Within HSE06-D3(BJ)//r²SCAN+rVV10, the reaction N-H* + PH2(tBu) → N-PH2* + isobutane (PH2(tBu) = (tert-butyl)phosphine) on amorphous Si2N2O with 1.7 NH2, 3.4 OH and 3.4 NH per nm² (1.18 nm² cell) (remark: r2SCAN+rVV10 missed its lab check on barriers; its edge-sharing tetrahedra may be unusually reactive; one patch of a glass that a learned potential made; the slab has a lower form) is found to have an activation barrier (from the adsorbed state) of 3.19 eV and a transition-state energy (relative to the separated reactants) of 2.55 eV. the adsorbate reaction HF* + O* ⟶ OH* + F* on the (111) surface of molybdenum was studied in optB88-vdW//rev-vdW-DF2 (remark: the same calculation in rev-vdW-DF2 missed its lab check), where its activation barrier from the separately adsorbed reactants equals 0.20 eV. Within r²SCAN molecular dynamics, one impact of a neutral 25 eV Ar atom on free sheet of graphene (incident along the normal, on a line that passes 1.10 Å from C at the top and 1.11 Å from C at the top, slab at 0 K, depths below the host's highest atom, negative above it) (remark: one trajectory, not a mean) is found to have a gain in potential energy (at 72.3 fs) of 9.98 eV, a gain in potential energy (at 95.7 fs) of 12.20 eV and a gain in potential energy (at 137.3 fs) of 8.69 eV. An In atom (bonded to 6 O; 2.57 Å from the defect) at an O vacancy holding two H (charge +2; as one H on metal and a hydroxyl; the missing O was bonded to 4 In and 1 Zn; nearest metals Zn at 2.0 Å, In at 2.3 Å, In at 2.6 Å, In at 2.7 Å and In at 2.8 Å) in non-crystalline In-Zn oxide of metal composition In:Zn = 5:1 was studied in r2SCAN meta-GGA (remark: not checked against measurements; a learned potential made the glass; without the cell's charged background, about 0.2 eV higher per unit of positive charge; with the core hole its sign may differ), where its initial-state In 1s binding-energy shift (relative to its element's mean in the defect-free film) equals -0.41 eV and its initial-state In 1s binding-energy shift (relative to the same atom without the defect) equals 0.21 eV. Within r2SCAN meta-GGA, the Mo/MoO₂/Mo sandwich with bcc (110) leads and ~7 Å of melt-quenched MoO₂ (lowest-energy of 3 small samples, layers listed bottom to top, close-packed rows parallel) (remark: a learned potential made the glass; the film has reacted with the leads) is found to have a mean Bader charge of the interlayer's O atoms of -1.12 e and a mean Bader charge of the interlayer's Mo atoms of 1.64 e. I2 on Si-terminated tetragonal WSi₂(112) was studied in r²SCAN+rVV10//rev-vdW-DF2 (remark: the same calculation in rev-vdW-DF2 missed its lab check; some starts fell apart, so it may be short-lived), where its adsorption energy (negative if bound) equals -1.39 eV and its formation energy (against HI(g) and H2(g)) equals -1.29 eV. Within HSE06 hybrid DFT, Ge on Si's site next to Ge on Si's site in alpha-quartz SiO2 (space group P3221) (charge -1, spin 1/2, about C1 symmetry, nucleus: Ge with 4 O at 1.72 to 1.75 Å, part of the defect, 2.87 Å from the atom with the most spin) (remark: this charge is never the stable one; the isotropic part lacks core polarization) is found to have a principal ⁷³Ge hyperfine value (smallest in size) of 1.58 MHz, a principal ⁷³Ge hyperfine value (middle in size) of 2.18 MHz and a principal ⁷³Ge hyperfine value (largest in size) of 2.97 MHz. Within HSE06 hybrid DFT, an interstitial N2 molecule in amorphous In-Ga-Zn oxide (In:Ga:Zn = 5:1:6) (at a site beside a void where it rests at charge 0 as an N2 molecule, with N bonded to Zn at 2.13 Å, and N bonded to In at 2.56 Å, Fermi level at the conduction band minimum, against N2 gas) (remark: a learned potential made the glass; not checked against measurements; without dispersion; one site in one model) is found to have a formation energy (charge 0) of 1.41 eV. Within scalar-relativistic PBE0, a free pair of neutral strontium and molybdenum atoms (lowest state found, referenced to the free atoms) (remark: not checked against measurements) is found to have an interaction energy (0.8 Å apart) of 492.1 eV, an interaction energy (0.9 Å apart) of 311.6 eV, an interaction energy (1 Å apart) of 198.7 eV, an interaction energy (1.1 Å apart) of 127.1 eV, an interaction energy (1.2 Å apart) of 82.30 eV and an interaction energy (1.3 Å apart) of 53.84 eV. gaseous SnF2⁻ (doublet, anion of: tin difluoride) was studied in ωB97X-D3(BJ), where its harmonic wavenumber (mode 1 of 3 in ascending order) equals 172 cm-1, its harmonic wavenumber (mode 2 of 3 in ascending order) equals 467 cm-1 and its harmonic wavenumber (mode 3 of 3 in ascending order) equals 486 cm-1. Within r2SCAN meta-GGA, interstitial Si at the Si core of the basal 30° Shockley partial in SiC (space group P63mc) (4H polytype, Burgers vector 1/3⟨1-100⟩, line along ⟨11-20⟩, glide plane (0001), core structure: glide set, with its core atoms paired along the line, one defect per 12.3 Å of line) is found to have a distance of its best site from the core's centre (charge +1) of 1.7 Å and an excess Voronoi volume of its best site in the clean core (charge +1) of 3.3 %. Within LAK on r²SCAN geometries, a Ga atom (bonded to 4 O; 3.77 Å from the defect) at an O vacancy (charge +2; the missing O was bonded to 1 Ga and 3 Zn; nearest metals Zn at 2.0 Å, Zn at 2.3 Å, Zn at 2.5 Å, Ga at 3.2 Å and Ga at 3.2 Å) in non-crystalline Ga-Zn oxide of metal composition Ga:Zn = 1:1 (remark: such values missed their lab check; a learned potential made the glass; includes a lasting rearrangement of the glass) is found to have a quadrupole coupling C_Q of ⁷¹Ga of -25.4 MHz. Within r²SCAN+rVV10, H2O adsorbed on a full inhibitor layer of bis(dimethylamino)dimethylsilane (bound by SiMe2(NMe2)2 + H* → SiC4H12N* + C2H7N; 1.7 per nm²) on amorphous HfO₂ with 6.7 OH/nm² (supercell area of 1.19 nm²) (remark: this method missed its lab check on layers' densities and losses; one patch of a glass that a learned potential made) is found to have a molecular adsorption energy (negative if bound) of -0.62 eV. Within B2GP-PLYP-D3(BJ)//ωB97X-D3(BJ), the gas-phase DEA channel Ga(OH) + e⁻ → Ga⁻ + OH (remark: not checked against measurements; an atom's spin-orbit lowering may be too small) is found to have a thermochemical threshold energy at 0 K of 4.53 eV. The reaction NH3(g) → NH2* + H* (dissociative adsorption) at two bonded surface atoms (bare Ge and bare Ge) on otherwise H-terminated Ge(110) (surface supercell of 1.36 nm²) was studied in HSE06-D3(BJ)//r²SCAN+rVV10 (remark: r2SCAN+rVV10 missed its lab check on barriers), where its activation barrier (from the adsorbed state) equals 1.63 eV, its transition-state energy (relative to the separated reactants) equals 0.41 eV and its reverse barrier equals 1.57 eV. A Zn atom (bonded to 4 O; 3.94 Å from the defect) at an O vacancy holding one H (charge -1; as H on metal; the missing O was bonded to 3 In and 1 Zn; nearest metals Zn at 1.8 Å, In at 1.8 Å, In at 2.2 Å, Zn at 2.9 Å and In at 3.2 Å) in non-crystalline In-Zn oxide of metal composition In:Zn = 2:1 was studied in r2SCAN meta-GGA (remark: such values missed their lab check; a learned potential made the glass; it may ionize in a larger cell; metals trap two of the electrons, and in HSE06 such forms are almost never as stable as charge +1), where its quadrupole coupling C_Q of ⁶⁷Zn equals -15.3 MHz and its field-gradient asymmetry η equals 0.55. An O atom (bonded to 3 Ga; 2.73 Å from the defect) at interstitial H (charge -1; as H on metal; nearest metals Ga at 1.6 Å, Ga at 2.1 Å, Ga at 3.0 Å, Ga at 3.1 Å and Zn at 3.3 Å) in amorphous Ga-Zn oxide (Ga:Zn = 5:1) was studied in LAK on r²SCAN geometries (remark: such values missed their lab check; a learned potential made the glass; usually not the lowest form at this charge; includes a lasting rearrangement of the glass), where its quadrupole coupling C_Q of ¹⁷O equals 5.92 MHz. Co on Zn's site in wurtzite ZnO (space group P63mc) (charge +1, spin 2, about Cs symmetry, nucleus: Co with 4 O at 1.86 to 1.89 Å, part of the defect and with the most spin) was studied in r²SCAN on HSE06 geometries (remark: transition-metal guests' couplings missed their lab check; the orbital term is left out, and may be large; in a test radical the isotropic part was over 25% off the all-electron value), where its isotropic ⁵⁹Co hyperfine coupling a equals -128 MHz and its axial ⁵⁹Co hyperfine coupling b (A∥ = a + 2b) equals 39.4 MHz. V_Os-V_Al divacancy in AlOs (space group Pm-3m) was studied in PBEsol + transition-state theory with r²SCAN vibrations (remark: the same calculation in r2SCAN missed its lab check on diffusion in compounds; its lowest form is 2 × Os vacancy plus Os on Al's site; a lower path may exist; an unusually large prefactor, for which the harmonic approximation is untested), where its log10 of the defect's own diffusion coefficient in cm²/s at 300 °C equals -25.6. Within harmonic transition-state theory on r²SCAN+rVV10//rev-vdW-DF2, NO* dissociation into N* + O* over Si-terminated PtSi(011) (axis order b < a < c) (remark: the same calculation in rev-vdW-DF2 missed its lab check on barriers) is found to have a log10 of the forward rate constant in s⁻¹ (200 °C) of 8.0, a log10 of the forward rate constant in s⁻¹ (300 °C) of 9.0 and a log10 of the forward rate constant in s⁻¹ (400 °C) of 9.6. molecular N₂ at an interstitial site in a-InGaZnO₄ generated with a cooling rate of 3 K/ps (charge 0, as an N2 molecule, with N bonded to In at 2.54 Å, and N bonded to no metal) was studied in r2SCAN meta-GGA (remark: a learned potential made the glass), where its N-N bond length equals 1.095 Å, its highest harmonic wavenumber of the defect's atoms, with the host held equals 2373 cm-1 and its mean Bader charge of that N equals -0.06 e. Within GGA-PBEsol, 4H hexagonal Ag is found to have a lattice constant a of 2.8636 Å and a lattice constant c of 9.3875 Å. As measured, it has a = 2.886, c = 10 Å (diffraction). Within r²SCAN+rVV10, a shorted capacitor of polar (Pca21) HfO2 (001) between Re(0001) electrodes (8 cation planes thick, hcp Re strained to fit the film, abrupt single-domain model, polarization counted from cubic fluorite) (remark: not checked against measurements) is found to have a mean out-of-plane polar cation-anion offset in the bulk of 0.29 Å. Within GGA-PBEsol, a hydrogen-for-oxygen substitution in monoclinic O₂Zr (space group P2₁/c) (O site with CN = 3, net defect charge +1 e) is found to have a distance from H to O (the nearest O) of 2.44 Å, a stretching force constant between H and O (the nearest O) of 1.7 eV/Å², a distance from H to O (the 2nd nearest O) of 2.47 Å and a stretching force constant between H and O (the 2nd nearest O) of 1.6 eV/Å². AlPd (space group P2₁3) (off-stoichiometric, +0.2 at.% Al) was studied in RPBE + transition-state theory with r²SCAN vibrations (remark: the same calculation in r2SCAN missed its lab check on diffusion in compounds), where its Arrhenius activation energy at 300 °C of the net-transport (not tracer) diffusivity of whole formula units equals 2.78 eV, its log10 of the net-transport (not tracer) diffusivity of whole formula units in cm²/s at 100 °C equals -38.1, its log10 of the net-transport (not tracer) diffusivity of whole formula units in cm²/s at 300 °C equals -25.3 and its log10 of the net-transport (not tracer) diffusivity of whole formula units in cm²/s at 400 °C equals -21.6. L12 AuCu₃ (structure optimized with r2SCAN) was studied in GGA-PBEsol, where its product ρλ of resistivity and mean free path (constant mean free path) equals 9.49 ×10⁻¹⁶ Ω m². gaseous FeCl3⁺ (quintet, cation of: iron trichloride) was studied in ωB97X-D3(BJ) (remark: a ground state's spin is unsure), where its harmonic wavenumber (mode 1 of 6 in ascending order) equals 21 cm-1, its harmonic wavenumber (mode 2 of 6 in ascending order) equals 71 cm-1, its harmonic wavenumber (mode 3 of 6 in ascending order) equals 129 cm-1, its harmonic wavenumber (mode 4 of 6 in ascending order) equals 297 cm-1, its harmonic wavenumber (mode 5 of 6 in ascending order) equals 364 cm-1 and its harmonic wavenumber (mode 6 of 6 in ascending order) equals 548 cm-1. Within CCSD(T)//ωB97X-D3(BJ), the gas-phase dissociation TeHMe → TeMe + H (remark: not checked against measurements) is found to have a bond dissociation energy at 0 K of 2.68 eV. The removal of one surface atom as TiCl(g) on TiN(111), with a full layer of O in the places of the next N, after adsorbing 3.2 Cl per nm² (cell area 0.93 nm²) was studied in rev-vdW-DF2//r²SCAN+rVV10 (remark: not checked against measurements; a rebuilt layer, which a real surface needn't reach; an upper bound), where its removal energy (at the easiest site found, with any ligands taken from the surface) equals 8.16 eV. A silicon-for-gallium substitution in monoclinic Ga₂O₃ (4i lattice site bonded to 4 O, mean bond length 1.85 Å, best-case growth environment, elemental-referenced chemical potentials of -2.33 eV (Si) and -0.17 eV (Ga)) was studied in r²SCAN with HSE06 band edges (remark: not checked against measurements), where its formation energy with Fermi level at valence band top (charge +1) equals -3.21 eV and its formation energy with Fermi level in mid gap equals -1.11 eV. The 17 O atoms (those within 4 Å of the defect) at an O vacancy holding two H (charge 0; as two H on metals; the missing O was bonded to 1 In and 3 Zn; nearest metals Zn at 1.9 Å, Zn at 2.1 Å, In at 2.1 Å, Zn at 2.8 Å and Zn at 3.3 Å) in amorphous indium gallium zinc oxide with an atomic ratio of In:Ga:Zn = 3:1:1 was studied in r2SCAN meta-GGA (remark: not checked against measurements; a learned potential made the glass), where its mean initial-state O 1s binding-energy shift (relative to the same atoms without the defect) equals -0.03 eV. Mg/Ti co-doped zinc-blende AlN (4.17% Mg and 4.17% Ti, as fractions of cation sites) (cell and ions relaxed to zero stress, single Al₄₄Mg₂Ti₂N₄₈ SQS cell) was studied in HSE06 on r²SCAN+rVV10 geometries (remark: not checked against measurements), where its highest filled level relative to the wurtzite phase's (aligned at the anions) equals 0.54 eV and its lowest empty level relative to the wurtzite phase's (aligned at the anions) equals -0.49 eV.